cubic BaO3Zr (space group Pm-3m), +1.6% (110) biaxial strain / CHGNet 0.3.0 (machine-learned potential) / volume per atom 15.7 Å^3/atom [measured: unstrained BaO3Zr (Pm-3m): volume 14.73 Å³/atom (diffraction)]